Benchmark for Ag2BiO3 (Pnna)

### Volume
| source | value | notes |
|---|---|---|
| DFT (r2SCAN) | 15.26 Å³/atom | calculated |
| measured | 15.03 Å³/atom | diffraction |